First-principles data

compound, space group, method, result, experiment
InY3O6, #206, HSEsol, theoretical direct gap E_g^dir 4.05 eV; D_calc 5.63 g/cm³; energy above the convex hull of competing phases 30 meV per atom, "Y1.5In0.5O3 (alloy, Ia-3): band gap 4.7 eV (film, UV-vis transmission)"
Al2PbTe4, #125, HSE06, theoretical direct gap E_g^dir 1.84 eV, -